First-principles data

According to optB88-vdW, calcium titanate-type Al₂MgO₄ (+3.6% biaxial strain in the (001) plane) has a theoretical smallest direct gap of 4.785 eV. In experiments on LaGaO3 (orthorhombic perovskite, Pnma), the band gap is 4.4 eV. According to HSE, LaGaO3 (space group Pm-3m) has a theoretical smallest direct gap of 5.019 eV. According to GGA-PBEsol, Zn₄BeSe₃Te₂ (space group Imm2, #44) has a volume of 23.4 Å³ per atom. According to HSE, Be₂CaNa₂F₈ (space group R3̄m, #166) has a theoretical smallest direct gap of 9.506 eV. At the r²SCAN level, InYb₃C (space group Pm3̄m, #221) (-1.5% uniaxial strain along [111]) (remark: doubtful: two programs disagree under PBEsol) shows a density of states within about 0.2 eV of the Fermi level of 1.384 states/eV per atom and a uniaxial stress, positive in tension of -0.830 GPa. According to AM05, InCo₂Lu (space group Pmma, #51) has a magnetic moment of 0.61 μB per atom. At the GGA-PBEsol level, ordered Sr₀.₂₅Ca₀.₇₅Cu (space group P3m1, #156) shows a volume of 26.6 Å³ per atom. At the HSE level, RbMgCuTe2 (space group I-4m2) shows a theoretical band gap of 2.61 eV. Experimentally, unstrained Fe (phase not stated) has a band gap of 0 eV (a metal, no gap). According to HSEsol, epsilon-Fe (+2% uniaxial strain along [1-100]) has a theoretical band gap of 0.00 eV. According to TASK, AgRbCsAs (space group P2₁/m, #11) has a hole mass (harmonic mean over directions) of 2.228 m_e. At the RS-DDH level, ZrTlAg₃S₄ (space group P4̄3m, #215) shows a theoretical band gap of 3.15 eV. Measurements on unstrained InRh (Pm-3m) find a volume of 16.32 Å³/atom (diffraction). According to GGA-PBEsol, B2 InRh (+1.5% uniaxial strain along [111]) has a volume of 16.3 Å³ per atom. According to SOGGA, CuNi₃Ca₂SiGe (space group P3m1, #156) has a formation energy of -0.45 eV per atom. At the GGA-PBEsol level, Pb2SeTe (space group Imma) shows a volume of 30.9 Å³ per atom. At the r²SCAN level, TiLa₂CaP₄ (space group P2/m, #10) (on the lattice of CaY2TiP4) shows a mean distance to the nearest neighbour of 2.657 Å and a mean distance from the La site to its 6 nearest neighbours of 2.886 Å. According to HSE, CoFe₂LuC (space group P4/mmm, #123) has a volume of 13.4 Å³ per atom. According to r²SCAN, Ag8Li (space group P-3m1) (-2.25% uniaxial strain along [0001]) has a volume of 16.9 Å³ per atom. According to r2SCAN+rVV10, ReSnTe₄ (space group C2/m, #12) has a density of 7.868 g/cm³, a mean distance to the nearest neighbour of 2.745 Å, a lattice constant a of 13.65 Å, a lattice constant b of 3.981 Å, a lattice constant c of 7.355 Å and a β of the conventional cell of 120.5 °. According to MACE-MPA-0 (machine-learned potential), Ga₄Pt₅Mn (space group P4/mmm, #123) has a volume of 15.2 Å³ per atom. At the HSE level, In₂TlNaICl₃ (space group Pm, #6) shows a theoretical smallest direct gap of 2.833 eV. When unstrained Cr2Ti (P63/mmc) is measured, the volume is 14.05 Å³/atom (diffraction). At the r²SCAN level, C14 Cr₂Ti (-1% biaxial strain in the (0001) plane) shows a volume of 13.1 Å³ per atom. In experiments on ZnLiNaS2 (alloy, P-3m1), the band gap is 3.41 eV (UV-Vis transmission). At the rSCAN level, ZnLiNaS₂ (space group P3m1, #156) shows a theoretical smallest direct gap of 2.438 eV. According to GGA-PBEsol, CoCuAl6 (space group P-6m2) has a theoretical band gap of 0.00 eV. At the r²SCAN level, Co₂ZrMg (space group Fm3̄m, #225) shows a lattice constant a of 6.122 Å, a density of 6.755 g/cm³, a mean distance to the nearest neighbour of 2.651 Å, a shortest distance from Co to its first shell of neighbours of 2.651 Å and a longest distance from Co to its first shell of neighbours of 2.651 Å.